We ran Tersoff (force field) on ordered Ge0.25Si0.75 in C2 (under biaxial strain of -3% in the (001) plane) and found that its atomic volume is 21.1 Å³/atom.
When PbGe in F-43m is calculated with r2SCAN+rVV10, the atomic volume is 31.4 Å³/atom.
When Au4C3 in R-3m (under 7.5 GPa) is calculated with DFT-PBEsol, the atomic volume is 13.4 Å³/atom.
When CdCl2-type NiCl2 in R-3m is calculated with DFT (LDA), the atomic volume is 18.0 Å³/atom. In experiments on it, the volume is 20.31 Å³/atom (diffraction).
We ran DFT-PBE on Ge2CO6 in C222 (under 7.5 GPa) and found that its atomic volume is 12.6 Å³/atom.
When W2NCl8 in P-1 (under biaxial strain of +2% in the (001) plane) is calculated with rev-vdW-DF2, the atomic volume is 25.1 Å³/atom.
When RuCoSi4 in R-3m is calculated with DFT (LDA), the atomic volume is 13.4 Å³/atom.
We ran DFT-PBEsol on La2WS6 in R-3 (at 1.5 GPa) and found that its atomic volume is 20.8 Å³/atom.
We ran PBE+D3(BJ) on TaMoS4 in P-6m2 (under biaxial strain of -2% in the (0001) plane) and found that its atomic volume is 17.4 Å³/atom.
We ran DFT (LDA) on Ge2Sc2Se5 in P-3m1 and found that its atomic volume is 22.2 Å³/atom.
We ran DFT-r2SCAN on CsTlBr3 in Fm-3m and found that its atomic volume is 40.0 Å³/atom.
We ran DFT-PBE on TiW3Si8 in Immm and found that its atomic volume is 13.8 Å³/atom.